First-principles data

At the PET-OMAD-S (machine-learned potential) level, Hf2IrPdSi2 in Pmc21 (1 + 1 superlattice) shows a cell volume per atom of 16 Å3/atom.

According to DFT (PBEsol), Cd₂Zn₂SeTe₃ in No. 160 (2/2 SL) has a c33 of 85.57 GPa, a c44 of 14.75 GPa, a highest Γ-point phonon frequency of the simulation cell of 216.5 cm^-1, a median optical transition energy of 4.216 eV, a Poisson's ratio (Voigt–Reuss–Hill average) of 0.333 and a longitudinal wave speed cL in a polycrystal of 3.540 km/s.

At the DFT (r2SCAN) level, PbSiGe₆C₂ in No. 44 (1/1 SL) shows an enthalpy of formation of 0.5 eV per atom.

At the r2SCAN+rVV10 level, Sr2CuO3 in Immm (remark: doubtful: it includes the strain energy of another functional's geometry) shows an enthalpy of formation of -2.4 eV per atom.

At the DFT (PBEsol) level, MnRuAs4 in P2/m shows an average DOS within approximately ±0.4 eV of the Fermi level of 0.378 states/eV per atom, a spin polarization near EF of -56.94 % and a maximum spin magnetic moment on a single atom of 1.090 μ_B.

At the DFT (PBEsol) level, BiIn₂CuPd in No. 156 shows a cell volume per atom of 21 Å3/atom.

At the DFT (r2SCAN) level, Ni₅Cu₅Ti₂ in No. 51 (2/2 SL) shows a calculated band gap of 0.0 eV.

According to HSEsol, a 2D form of Ga₂TeSe (two monolayers stacked with a 180° twist, selenium above gallium) has a calculated lowest direct bandgap of 1.696 eV.

At the DFT (PBEsol) level, PrSCl in No. 129 shows an enthalpy of formation of -2.1 eV per atom.

According to MS2, Ti₄PtRh₂ in No. 166 has an average DOS within approximately ±0.4 eV of the Fermi level of 1.109 states/eV per atom.

At the hybrid DFT (HSE06) level, PbBa₈GeP₂ in No. 123 (1/1 SL) shows a cell volume per atom of 42 Å3/atom.

According to AFQMC, CsAlAsH in P3m1 has an E_coh of 2.979 eV per atom.

According to PET-OMat-S (machine-learned potential), ε-Ag3Sn in Pmmn has an enthalpy of formation of 0.0 eV per atom. Measurements on it find a formation enthalpy of -16.8 kJ/mol (298 K).

At the DFT (r2SCAN) level, CrB-type YGe shows an a of 4.285 Å, a lattice parameter b of 10.73 Å, a c lattice constant of 3.954 Å, a mass density of 5.901 g/cm³, a nearest-neighbor distance averaged over all atoms of 2.828 Å and a mean separation ⟨d⟩ between germanium and its 9 closest neighbors of 2.962 Å. In experiments on YGe (Cmcm), a = 4.262, b = 10.694, c = 3.941 Å (powder, diffraction, on the paper's own axes).

At the DFT (PBEsol) level, Ba2SnPbO6 in P4/mmm (1 + 1 superlattice) shows a cell volume per atom of 15 Å3/atom.

According to DFT (r2SCAN), ZnAuPt₂Sr₄ in No. 187 has an average DOS within approximately ±0.4 eV of the Fermi level of 0.566 states/eV per atom.